First-principles data

Calculations on NbCuSn (P6_3/mmc, No. 194) with DFT-PBEsol yield a lowest optical phonon at the zone centre (negative if imaginary) of 77.56 cm⁻¹.

Calculations on ordered ZnS0.8Te0.2 (P3m1, No. 156) ([1-100] axis strained by -3%, remaining dimensions unchanged) with Stillinger-Weber (force field) yield a lowest optical phonon at the zone centre (negative if imaginary) of 27.09 cm⁻¹.

Calculations on Rb2AgNbO4 (I-42m, No. 121) (using the Rb2KNbO4 cell parameters) with hybrid DFT (HSE06) yield a lowest optical phonon at the zone centre (negative if imaginary) of -105.7 cm⁻¹.

Calculations on Mg3HgZn4Se8 (P3m1) with PET-MAD-S 1.6 (machine-learned potential) yield a lowest optical phonon at the zone centre (negative if imaginary) of 19.30 cm⁻¹, a mean lattice thermal conductivity at 300 K of 3.509 W/(m K), a lattice thermal conductivity across the c axis at 300 K of 4.682 W/(m K), a lattice thermal conductivity along the c axis at 300 K of 1.161 W/(m K) and a mean lattice thermal conductivity at 300 K with a single isotope of each element of 3.704 W/(m K).

Calculations on HgCd3O4 (Pmmm) (+3% uniaxial strain along [010]) with PET-OMat-S (machine-learned potential) yield a lowest optical phonon at the zone centre (negative if imaginary) of 65.36 cm⁻¹.

Calculations on AgInCl4 (I-4) with DFT (r2SCAN) yield a lowest optical phonon at the zone centre (negative if imaginary) of 29.62 cm⁻¹, a mean electronic relative permittivity of 2.887, a long-wavelength refractive index (mean over directions) of 1.699 and a birefringence (extraordinary less ordinary index) of 0.053.

With DFT-PBEsol, we obtain for ordered Cs0.5Rb0.5PbI3 (Pmn2_1, No. 31) a lowest optical phonon at the zone centre (negative if imaginary) of 16.81 cm⁻¹, a mean electronic relative permittivity of 5.062 and a long-wavelength refractive index (mean over directions) of 2.250.

With DFT-PBEsol, we obtain for ordered HgSi0.25Ge0.75 (R3m, No. 160) (using the Sn4SiGe3 cell parameters) a lowest optical phonon at the zone centre (negative if imaginary) of 15.50 cm⁻¹.

Calculations on ordered Ba0.5Ca0.5Ge2O5 (P1, No. 1) with DFT-PBEsol yield a lowest optical phonon at the zone centre (negative if imaginary) of 74.42 cm⁻¹, a mean electronic relative permittivity of 4.057 and a long-wavelength refractive index (mean over directions) of 2.014.

Calculations on Mg2YN (R-3m, No. 166) with DFT (r2SCAN) yield a lowest optical phonon at the zone centre (negative if imaginary) of 41.94 cm⁻¹.

Calculations on TiAgF6 (P-1, No. 2) ((001) biaxial strain, ε = +1%) with hybrid DFT (HSE06) yield a lowest optical phonon at the zone centre (negative if imaginary) of 48.47 cm⁻¹.

Calculations on wurtzite aluminium antimonide ((0001) biaxial strain, ε = -0.75%) with DFT (r2SCAN) yield a lowest optical phonon at the zone centre (negative if imaginary) of 50.87 cm⁻¹, a mean lattice thermal conductivity at 300 K of 50.26 W/(m K), a lattice thermal conductivity across the c axis at 300 K of 50.40 W/(m K), a lattice thermal conductivity along the c axis at 300 K of 49.98 W/(m K) and a mean lattice thermal conductivity at 300 K with a single isotope of each element of 52.18 W/(m K). In the lab, unstrained AlSb (F-43m) shows a thermal conductivity of 57 W/(m K) (300 K, handbook value), a thermal conductivity of 0.57 W/(cm K) (300 K, lattice part) and a thermal conductivity of 0.6 W/(cm K), or 60 W/(m K) (298 K, lattice part).

With PET-MAD-S 1.6 (machine-learned potential), we obtain for Ta2W2Ti (C2/m, No. 12) a lowest optical phonon at the zone centre (negative if imaginary) of 89.85 cm⁻¹.

Calculations on Pb3Sn3SeS5 (Cm) (+1.5% biaxial strain in the (100) plane, other dimensions held) with MACE-MPA-0 (machine-learned potential) yield a lowest optical phonon at the zone centre (negative if imaginary) of 34.63 cm⁻¹.

With PET-OMat-S (machine-learned potential), we obtain for Al5As2Sb3 (Imm2) a lowest optical phonon at the zone centre (negative if imaginary) of 55.18 cm⁻¹.

With DFT-PBEsol, we obtain for RuIr3O8 (R-3, No. 148) a lowest optical phonon at the zone centre (negative if imaginary) of 190.7 cm⁻¹, a resistivity from phonons at 300 K (in the basal plane) of 20.21 μΩ cm, a resistivity from phonons at 300 K (along c) of 25.77 μΩ cm, an electron-phonon coupling constant λ of 0.322 and an electrons' mean free path at 300 K of 5.270 nm.